Calculations on Ni<sub>2</sub>Zr<sub>5</sub> in C2/c, No. 15 with WC yield a density of states within about 0.4 eV of the Fermi level of 1.191 states/eV per atom. Calculations on SmSF in P4/nmm with PBEsol yield a volume of 17 Å³/atom. Measurements on SmSF (P4/nmm) find a volume of 17.29 Å³/atom (diffraction).